1. RuIr (#141), (110) surface, 9.4-Å-thick slab: DFT-LDA (remark: doubtful: it includes the strain energy of another functional's geometry) surface energy 3.85 J/m²
2. Sr2MgIr4Sb3 (C222), Pd substituting for Ir (site 1 of 3), 1 in 12: r2SCAN meta-GGA lattice constant a 6.236 Å, lattice constant b 6.248 Å, lattice constant c 11.07 Å, mean distance from the doped site to its 4 nearest neighbours 2.675 Å, change in volume per atom 0.681 %
3. Ti2TaMo3 (#156), neutral Mo-site vacancy (next to 3 Mo, 3 Ta and 2 Ti), 36 atoms/cell: r2SCAN+SOC density of states within about 0.4 eV of the Fermi level 1.017 states/eV per atom
4. Ba2CuO3 (#71), Zr incorporated on the Ba sublattice, 1-in-10 replacement: DFT (PBEsol) density of states within about 0.4 eV of the Fermi level 0.199 states/eV per atom
5. Ti5Ru3 (#123), (110) surface, 6.5-Å-thick slab: PET-MAD-S 1.6 (machine-learned potential) surface energy 2.58 J/m²
6. Ti3Pt (Pm-3n), V substituting for Ti, 1 in 24: HSE06 hybrid DFT density of states within about 0.4 eV of the Fermi level 0.796 states/eV per atom
7. Nb2VNi (#40): r2SCAN meta-GGA density 8.151 g/cm³, mean distance to the nearest neighbour 2.521 Å, lattice constant a 4.988 Å, lattice constant b 6.962 Å, lattice constant c 6.933 Å, mean distance from V to its 14 nearest neighbours 2.863 Å
8. 4H-elemental silver (#194), (10-11) surface, 4.2-Å-thick slab: r2SCAN+D3(BJ) calculated band gap 0.00 eV [lab value: bulk Ag (Fm-3m): band gap = 0 eV (a metal, no gap)]
9. Sc5SiS5 (#12), Y incorporated on the Sc sublattice (site 1 of 3), 1-in-20 replacement: DFT (PBEsol) density of states within about 0.4 eV of the Fermi level 0.215 states/eV per atom
10. BaLa2ZnS5 (#140), Y incorporated on the La sublattice, 1-in-8 replacement: PET-OMat-S (machine-learned potential) substitution energy 0.54 eV
11. MgTi2C (#194), neutral Ti-site vacancy, 32 atoms/cell: LAK density of states within about 0.4 eV of the Fermi level 0.670 states/eV per atom
12. Mg6PtGa2 (#157), In incorporated on the Mg sublattice (13-fold site), 1-in-36 replacement: HSE06 hybrid DFT density of states within about 0.4 eV of the Fermi level 0.305 states/eV per atom
13. Zr5TaN6 (Pm), As substituting for N (next to 1 Ta and 5 Zr), 1 in 12: DFT-LDA density of states within about 0.4 eV of the Fermi level 0.343 states/eV per atom
14. Ba2SrPd4Bi3 (C222), Sn substituting for Bi (5-fold site), 1 in 9: DFT (PBEsol) substitution energy -0.34 eV
15. Y2Fe3Si (#194): HSE06 hybrid DFT net moment 1.01 μB per atom
16. NbRu3Ni2Al4 (Amm2), (010) surface, 4.2 Å film: HISS work function 4.81 eV
17. BaGa4O7 (#31), Zn incorporated on the Ga sublattice (site 2 of 2), 1-in-16 replacement: HSE06 hybrid DFT substitution energy 3.55 eV
18. AuCu3Sn2Bi2 (P3m1), (11-20) surface, 10.7 Å film: HSE06 hybrid DFT calculated band gap 0.00 eV
19. ZrNbW4 (#216), neutral W-site vacancy, 24 atoms/cell: r2SCAN meta-GGA density of states within about 0.4 eV of the Fermi level 0.605 states/eV per atom
20. Mg2Al2S2Se3, neutral Se-site vacancy (6-fold site) in a sheet, 36 atoms/cell: GAM electron affinity 3.02 eV
21. TaNi9Sb2 (#123), W incorporated on the Ta sublattice, 1-in-4 replacement: r2SCAN+SOC (remark: doubtful: it includes the strain energy of another functional's geometry) substitution energy 1.49 eV
22. BaSrUNiO6 (F-43m): r2SCAN meta-GGA volume 14.1 Å³ per atom
23. VCoGe (#62), (100) surface, 11.9-Å-thick slab: HSE06 hybrid DFT density of states within about 0.2 eV of the Fermi level 0.291 states/eV per atom
24. MgZn2S2Se (#156), Cl incorporated on the S sublattice (site 4 of 4), 1-in-16 replacement: HSE06 hybrid DFT (remark: doubtful) net spin moment of the cell 0.000 μB, largest spin moment on one atom 0.000 μB